First-principles data

[r2SCAN+U] La4 Ni3 O11 Sr2 (space group Immm, No. 71): computed band gap = 1.38 eV
[DFT-r2SCAN] lithium niobate-type MgTiO₃: shear modulus = 90 GPa, Young's modulus = 230 GPa
[PBE force theorem, Monte Carlo] CuFeF6 (space group P21/c), transition: Curie: Curie temperature by the force theorem = 707 K
[DFT-r2SCAN] Cd1 O3 Se1 (space group P2₁3, No. 198): energy of formation = -1.09 eV per atom [experiment: Cd1 O3 Se1 (amorphous): formation enthalpy -574.6 kJ/mol (298.15 K, reaction calorimetry)]
[harmonic phonons (r2SCAN+U+rVV10, with PBEsol+U's Born charges)] spinel Co2TiO4 (space group Fd-3m): lowest optical phonon at Γ (negative if imaginary) by r2SCAN+U = 136 cm⁻¹, highest phonon at Γ without the LO shift by r2SCAN+U = 758 cm⁻¹, lowest phonon among the waves that double the cell (negative if imaginary) by r2SCAN+U = 104 cm⁻¹, most imaginary phonon (negative, or 0 if there is none) by r2SCAN+U = 0 cm⁻¹, top of the phonon spectrum by r2SCAN+U = 790 cm⁻¹, mean phonon frequency by r2SCAN+U = 355 cm⁻¹ [experiment: Co2TiO4 (alloy, Fd-3m): highest zone-centre phonon 701.8 cm⁻¹ (Raman)]
[DFT-r2SCAN] Ag1 B2 O6 Sr2 (space group C2/m, No. 12): volume = 12.6 Å³ per atom
[DFT-PBEsol] ZrTi2Si6 (space group Cmcm), compare: mixture: volume in PBEsol = 14.73 Å³ per atom, formation energy in PBEsol = -0.685 eV per atom
[DFT-r2SCAN] TlInO2 (space group R-3m): volume = 15.5 Å³ per atom
[r2SCAN+U] F4 Rb2 V1 (space group I4/mmm, No. 139): net moment = 0.00 μB per atom
[r2SCAN, from the elastic constants] Au6 Mg1 Sb1 (space group P4/mmm, No. 123): longitudinal sound speed of a polycrystal = 2.98 km/s, shear sound speed of a polycrystal = 0.83 km/s, Debye temperature from the elastic constants = 99 K
[r2SCAN+rVV10] BiMoI4Br2 (space group C2): largest atomic moment = 2.15 μB, magnetisation = 0.00 T, lead of parallel spins over the best other order = -11.2 meV per magnetic atom
[DFT-PBE] Ge2 Mn7 (space group P-3m1, No. 164): density = 8.37 g/cm³, energy above competing phases = 27 meV/atom, cohesive energy = 3.92 eV/atom, states at Fermi level = 0.58 per eV per atom
[DFT-r2SCAN] Co3 Hf2 Ni1 Si4 (space group P-4m2, No. 115), NM calculation: volume = 13.1 Å³ per atom
[DFT-r2SCAN] Ca1 La2 Os1 (space group Pnma, No. 62): energy of formation = -0.09 eV per atom
[DFT-r2SCAN] CrAl8 (space group R-3): largest atomic moment = 2.87 μB, magnetisation = 0.00 T, size of the spin polarisation at Fermi level = 0.0 %, lead of parallel spins over the best other order = -112 meV per magnetic atom
[r2SCAN+rVV10] Ta2Se (space group P4/nmm): density = 12.94 g/cm³, energy above competing phases = -15 meV/atom, cohesive energy = 7.00 eV/atom, states at Fermi level = 0.62 per eV per atom
[PBEsol+DMFT at 600 K with a fixed double counting, paramagnetic] Cs1 Ni2 S2 (space group I4/mmm, No. 139), double counting: fixed, kelvin: 600: paramagnet's gap by DMFT = 0.0 eV, mass enhancement by DMFT = 1.8, electronic heat capacity coefficient γ by DMFT, per formula unit = 26.2 mJ/(mol K²), paramagnet's largest lasting local moment along one axis by DMFT = 0.3 μB, largest instantaneous local moment along one axis by DMFT = 1.08 μB
[r2SCAN+U+rVV10] Cl6 Li2 Mo1 (space group R-3, No. 148): density = 2.78 g/cm³, energy above competing phases = -12 meV/atom
[r2SCAN+rVV10] Li2CrO2 (space group Immm): bulk modulus = 101 GPa
[DFT-r2SCAN] Fe1 Mo2 Si2 (space group P4/mbm, No. 127): density = 7.40 g/cm³, energy above competing phases = 108 meV/atom, cohesive energy = 5.32 eV/atom, states at Fermi level = 0.34 per eV per atom
[DFT-r2SCAN] Fe1 Ir2 Zn1 (space group Fm-3m, No. 225): density = 15.60 g/cm³, energy above competing phases = -22 meV/atom, cohesive energy = 5.34 eV/atom, states at Fermi level = 0.28 per eV per atom
[PBEsol against the same structure] cubic BN, compare: structure: energy in PBEsol above the lower structure in its try's report = -29 meV per atom
[DFT-r2SCAN] Hf3Al4C6 (space group R-3m): net moment = 0.00 μB per atom
[DFT-r2SCAN] Ca1 F5 Na1 V1 (space group C2/m, No. 12): largest atomic moment = 2.20 μB, magnetisation = 0.00 T, lead of parallel spins over the best other order = -72 meV per magnetic atom